With r2SCAN+rVV10, we obtain for orthorhombic EuI₃Tl in Cmcm a hole mass (along a) of 20 m_e and a hole mass (along c) of 28 m_e.
With r2SCAN + spin-orbit coupling, we obtain for triclinic C₉H₁₃NO₃ in P1̄ a valence spin splitting of 0.00 meV, a valence spin splitting coefficient α of 0.00 eV Å, a conduction spin splitting of 0.00 meV and a conduction spin splitting coefficient α of 0.00 eV Å.
With DFT-r2SCAN, we obtain for TmPS in Pnma an electron mass (along a) of 0.11 m_e, an electron mass (along b) of 0.40 m_e and an electron mass (along c) of 20 m_e.
Calculations on orthorhombic TaW₃ in Cmcm with DFT-r2SCAN (remark: metallic, and in good metals electrons carry most of the heat) yield an electronic thermal conductivity by Wiedemann Franz at 300 K of 160 W/(m K), a bulk over shear modulus of 2.25, a longitudinal sound speed of 4.99 km/s, a transverse sound speed of 2.64 km/s, a mean sound speed of 2.95 km/s, a Debye temperature of 346 K and a minimum lattice thermal conductivity of 0.89 W/(m K).
Calculations on rhombohedral BN with r2SCAN+rVV10 shifted to the HSE06 gap yield a refractive index at long wavelengths of 1.94, an electronic permittivity of 3.76, a refractive index at 589 nm of 1.98, a birefringence at long wavelengths of 0.369, a birefringence at 589 nm of 0.398 and a Abbe number of 35. Experiment gives BN (hexagonal layered (hBN), P63/mmc) a size of the birefringence of 0.9 (single crystal, at 250 nm, optically negative, imaging spectroscopic ellipsometry). Experiment gives BN (phase not stated) a refractive index of 2.1 (long-wavelength electronic limit) and an electronic permittivity of 4.5.
Calculations on tetragonal Al₂BaMg₂ in I4/mmm with DFT-r2SCAN yield a formation energy of -0.2 eV/atom.
With r2SCAN+rVV10 shifted to the HSE06 gap, we obtain for trigonal Ca₂Sb₂Yb in P3̄m1 a refractive index at long wavelengths of 2.83, an electronic permittivity of 8.03, a refractive index at 589 nm of 2.95, a birefringence at long wavelengths of 0.021, a birefringence at 589 nm of 0.193 and an onset of direct absorption at 1 per μm of 1.69 eV.
Calculations on rhombohedral Al₄Pd₃Pt in R3 with DFT-r2SCAN yield a permittivity at 633 nm (ε1) of -3.9 and a permittivity at 633 nm (ε2) of 17.